{"compound": "HfTiN", "space_group": "Cmmm", "system": "neutral titanium-on-hafnium antisite (Ti_Hf), relative to the pure elements, supercell of 24 atoms", "method": "WC", "remark": "doubtful: it includes the strain energy of another functional's geometry", "formation energy E_f [eV]": 0.19}
{"compound": "ScSbSeTe2", "space_group": "R3m", "method": "PBE+D3(BJ)", "cell volume per atom [Å³/atom]": 27.7}
{"compound": "CdHgPI", "space_group": "Pmm2", "method": "DFT (PBEsol)", "compression modulus [GPa]": 36}
{"compound": "Hf2CN", "space_group": "Pmmn", "system": "(010)-oriented surface, 9.2-Å-thick slab", "method": "PW91", "electronic DOS in a window of about ±0.2 eV centered on the Fermi energy [states/eV per atom]": 0.148}
{"compound": "ordered Lu2Mg0.5Hg0.5S4", "space_group": "F-43m", "method": "DFT (PBEsol)", "remark": "doubtful", "theoretical energy band gap [eV]": 0.80}
{"compound": "Mg2Pb", "space_group": "Fm-3m", "system": "(110) surface, 19.6 Å film", "method": "DFT (PBE)", "E_surf [J/m2]": 0.48}
{"compound": "ZrMoTeO8", "space_group": "P3m1", "method": "PBE+D3(BJ)", "theoretical density [g/cm^3]": 3.967, "mean NN distance [angstrom]": 1.819, "lattice parameter a [angstrom]": 5.856, "cell length c [angstrom]": 6.240, "avg. distance from Mo to its 4 NNs [angstrom]": 1.775, "avg. distance from Te to its 4 NNs [angstrom]": 1.830}
{"compound": "WP2", "space_group": "Cmc21", "system": "(010) surface, 5.6 Å film", "method": "DFT (LDA)", "electronic DOS in a window of about ±0.2 eV centered on the Fermi energy [states/eV per atom]": 0.825}
{"compound": "SrPd2Ge2", "space_group": "I4/mmm", "system": "(100)-oriented surface, 4.4-Å-thick slab", "method": "DFT (PBEsol)", "electronic DOS in a window of about ±0.2 eV centered on the Fermi energy [states/eV per atom]": 0.696}
{"compound": "NbSi2C3", "space_group": "P3m1", "system": "neutral C-on-Si antisite (site 1 of 2), 24-atom cell", "method": "SCAN", "electronic DOS in a window of about ±0.4 eV centered on the Fermi energy [states/eV per atom]": 0.251}
{"compound": "LaNiC2", "space_group": "Amm2", "system": "silicon on the carbon site (Si_C), 1/16 substitution", "method": "DFT (PBE)", "lattice parameter a [angstrom]": 3.974, "cell parameter along the b axis [angstrom]": 4.648, "cell length c [angstrom]": 6.307, "average distance from the impurity site to its closest neighbour [angstrom]": 1.763, "relative change in mean atomic volume [%]": 3.855}
{"compound": "Nb5Te4", "space_group": "I4/m", "method": "PW91", "electronic DOS in a window of about ±0.2 eV centered on the Fermi energy [states/eV per atom]": 0.591}
{"compound": "ZrO2", "space_group": "Pca21", "system": "neutral H interstitial, 24-atom cell, O-rich", "method": "DFT (r2SCAN)", "remark": "doubtful: it includes the strain energy of another functional's geometry", "formation energy E_f [eV]": 2.64}
{"compound": "BaSr2Ti3O9", "space_group": "P-3m1", "system": "vanadium on the titanium site (site 2 of 2), 1/6 substitution", "method": "DFT (PBE)", "remark": "doubtful: it includes the strain energy of another functional's geometry", "substitution energy E_sub [eV]": 2.23}
{"compound": "MgCdAsCl", "space_group": "P3m1", "system": "(11-20)-oriented surface, 8.8-Å-thick slab", "method": "r2SCAN+D3(BJ)", "remark": "doubtful: the cells may differ in a second way, such as a distortion that only some of them made, so their differences needn't come from the stated change", "E_vac − E_VBM [eV]": 5.58}
{"compound": "ordered Zr0.5Ti0.5O2", "space_group": "Pmma", "system": "(100)-oriented surface, 9.7-Å-thick slab", "method": "DFT (r2SCAN)", "CBM depth below vacuum [eV]": 4.05}
{"compound": "Mo3CrN4", "space_group": "P-6m2", "method": "DFT (PBEsol)", "compression modulus [GPa]": 378}
{"compound": "BiSb3S6", "space_group": "Cm", "method": "DFT (LDA)", "remark": "doubtful: it includes the strain energy of another functional's geometry", "E_mix (ref. Sb2S3 and Bi2S3, both C2/m) [meV atom⁻¹]": 7.140}
{"compound": "Co3NiFe8", "space_group": "Pm-3m", "system": "neutral iron-on-cobalt antisite (Fe_Co), relative to the pure elements, supercell of 24 atoms", "method": "DFT (r2SCAN)", "remark": "doubtful: it includes the strain energy of another functional's geometry", "formation energy E_f [eV]": 0.95}
{"compound": "TlInP2", "space_group": "R3m", "system": "(11-20) surface, 10.7 Å film", "method": "r2SCAN+SOC", "remark": "doubtful: it includes the strain energy of another functional's geometry", "E_surf [J/m2]": 0.60}
{"compound": "SnSi4C3Ge2", "space_group": "P3m1", "system": "(11-20)-oriented surface, 6.9-Å-thick slab", "method": "DFT (PBEsol)", "E_surf [J/m2]": 0.78}
{"compound": "Cr2CoAl", "space_group": "F-43m", "method": "MACE-MPA-0 (machine-learned potential)", "compression modulus [GPa]": 142}
{"compound": "Cd3SeTe2", "space_group": "Imm2", "system": "(010) surface, 20.2 Å film", "method": "DFT (LDA)", "theoretical energy band gap [eV]": 0.72}
{"compound": "In3PAsSb", "system": "(100) film, about 9 Å thick ({100} on the underlying tetragonal axes)", "method": "DFT (PBEsol)", "theoretical energy band gap [eV]": 0.52}
{"compound": "hexagonal NiS", "system": "(10-10)-oriented surface, 5.9-Å-thick slab", "method": "DFT (PBEsol)", "theoretical energy band gap [eV]": 0.00, "lab value": "bulk NiS (hexagonal NiAs-type, low-temperature phase, P63/mmc): band gap 0.15 eV (single crystal, optical reflectivity)"}
{"compound": "Ba3AlNbO7", "space_group": "I4mm", "system": "neutral native barium interstitial (Ba_i), supercell of 24 atoms", "method": "DFT (PBEsol)", "largest atomic shift in the host crystal [angstrom]": 0.556}
{"compound": "HfWCN", "space_group": "P3m1", "method": "DFT (PBEsol)", "elastic Debye temperature θD [K]": 546.0}
{"compound": "PdNi", "space_group": "R-3m", "system": "(10-11) surface, 7.0 Å film", "method": "MEAM (force field)", "E_surf [J/m2]": 1.52}
{"compound": "ordered CdS0.8Se0.2", "space_group": "R3m", "system": "(11-20)-oriented surface, 6.2-Å-thick slab", "method": "DFT (r2SCAN)", "E_vac − E_VBM [eV]": 6.05}
{"compound": "Al2PAs", "space_group": "R3m", "system": "(11-20) surface, 15.8 Å film", "method": "PET-OMat-S (machine-learned potential)", "E_surf [J/m2]": 0.76}
{"compound": "CdSiCTe", "space_group": "P3m1", "system": "aluminum on the silicon site (Al_Si), 1/9 substitution", "method": "DFT (PBEsol)", "electronic DOS in a window of about ±0.4 eV centered on the Fermi energy [states/eV per atom]": 0.255}
{"compound": "TaMo", "system": "(100) film, about 10 Å thick, with W for the outermost Ta", "method": "DFT (PBE)", "mean NN distance [angstrom]": 2.671, "height difference Δz between the highest and lowest atoms [angstrom]": 7.709, "substituent–host nearest-neighbor distance in the film [angstrom]": 2.607}